- Y2CoAl4Ge2 in I4/mmm: PBEsol ΔE_f -0.7 eV/atom
- Au3O4 in P21/c: HSE06 (remark: doubtful: it includes the strain energy of another functional's geometry) ΔE_f 0.2 eV/atom
- Au3ZnSn3 in R-3: OFR2 (remark: doubtful: it includes the strain energy of another functional's geometry) ΔE_f -0.1 eV/atom
- TiNbPd14 in Cmmm: N12 ΔE_f -0.3 eV/atom
- Ni6TiSi3Ge in Amm2: r²SCAN-L (remark: doubtful: it includes the strain energy of another functional's geometry) ΔE_f -0.5 eV/atom
- Sr6S5Se in C2/m: PET-OMat-S (machine-learned potential) ΔE_f -2.1 eV/atom
- Sr4Ca6Pd3Ir in P1: PBEsol ΔE_f -0.4 eV/atom
- Pd6AuSb2 in C2/m: rev-vdW-DF2 (remark: doubtful: it includes the strain energy of another functional's geometry) ΔE_f -0.2 eV/atom
- NbW3Pt2Al6 in R3m: PBEsol ΔE_f -0.4 eV/atom
- Pt3O4 in Pm-3n: r2SCAN ΔE_f -0.6 eV/atom; vs experiment: Pt3O4 (phase not stated): formation enthalpy = -39 kcal/mol (298 K)
- La2Sb in Pnma: WC (remark: doubtful: it includes the strain energy of another functional's geometry) ΔE_f -0.8 eV/atom; vs experiment: La2Sb (I4/mmm): formation enthalpy = -293.8 kJ/mol (300 K, direct-reaction isoperibol calorimetry)
- Mg2CdHgSeTe3 in Pm: WC (remark: doubtful: it includes the strain energy of another functional's geometry) ΔE_f -0.6 eV/atom
- scheelite LuNbO4: MS1 (remark: doubtful: it includes the strain energy of another functional's geometry) ΔE_f -3.3 eV/atom
- LiTlZnSe2 in C2/m: SG4 (remark: doubtful: it includes the strain energy of another functional's geometry) ΔE_f -0.7 eV/atom
- La2AuGe in P4/mmm: r²SCAN+SOC (remark: doubtful: it includes the strain energy of another functional's geometry) ΔE_f -0.8 eV/atom
- LiAuP2 in C2/m: TM (remark: doubtful: it includes the strain energy of another functional's geometry) ΔE_f -0.3 eV/atom